Computed values

rVV10 run on Zr3S4Te2 (P-3m1), +0.5% biaxial strain parallel to (0001) finished: min. optical phonon freq. at Γ (imag. as negative) = 19.14 cm-1
PET-OMAD-S (machine-learned potential) run on MoSi5C6 (P3m1) finished: atomic volume = 10.7 A^3/atom
PBEsol run on RbHBrI (Pm) finished: heat of formation = -1.01 eV/atom
PBEsol run on Cs2TiIBr4Cl (I4mm) finished: polycrystalline longitudinal sound velocity = 2.087 km s⁻¹, speed of sound (shear waves, polycrystal) = 1.173 km s⁻¹, elastic Debye temperature θD = 119.5 K
rVV10 run on CaMgRb2I6 (Pm) (remark: doubtful) finished: directional harmonic mean hole mass ⟨1/mh*⟩⁻¹ = 1.199 m0
HSE06 run on Nb2RhNiCu2Al2 (P-4m2) finished: heat of formation = -0.43 eV/atom
WC run on Mo2WAl9 (Fmmm) finished: mean density of states in a window of roughly ±0.4 eV centred on EF = 0.459 states/eV per atom
r2SCAN run on MgLaAgSiGe (C2221) finished: mean interatomic distance between germanium and its 5 nearest neighbouring atoms = 2.657 angstrom
HSE12s run on TiRu5 (Amm2) finished: mean density of states in a window of roughly ±0.4 eV centred on EF = 0.874 states/eV per atom
r2SCAN run on BaSr3Pt4Ni4 (Pmm2) finished: mean interatomic distance between barium and its 16 nearest neighbouring atoms = 3.226 angstrom
HSE06 run on K2HfWO6 (Fm-3m) finished: heat of formation = -2.63 eV/atom
vdW-DF2 run on LaAl3 (R-3m) finished: heat of formation = -0.41 eV/atom [expt.: LaAl3 (P63/mmc): formation enthalpy = -176 kJ/mol (powder, direct calorimetry)]